DFT results

Si2COS (Cc), (010) surface, 6.2 Å film by DFT (PBE) → electron affinity χ 2.50 eV
ordered Mg0.5Zn0.5O (010) surface (C2/m), slab thickness = 7.5 Å by DFT (PBEsol) → electron affinity χ 3.95 eV
GaS, point defect Te(S) in a sheet, substitution level 1/18 by DFT (LDA) (remark: doubtful) → electron affinity χ 4.17 eV
zinc-blende AlSb (110) surface, slab thickness = 10.9 Å by WC → electron affinity χ 4.43 eV; vs experiment: electron affinity 3.6 eV ((110) face, photoelectric threshold minus the band gap)
orthorhombic CsPbBr3 (Pnma), (010) surface, 4.5 Å film by DFT (PBEsol) → electron affinity χ 2.54 eV
GeTe, film with its surfaces parallel to the (10-10) planes, t ≈ 7 Å, outermost Te atoms replaced with Se by r2SCAN+SOC → electron affinity χ 4.47 eV
Hf3S5Se3Zr (Pm), freestanding sheet, 2L by HSE06@PBE → electron affinity χ 4.84 eV
S2W (P63/mmc), freestanding sheet, 1L by PBE+D3(BJ) → electron affinity χ 3.76 eV; vs experiment: S2W (R3m): electron affinity 3.62 eV (film, 1 layer, inverse photoemission with UPS)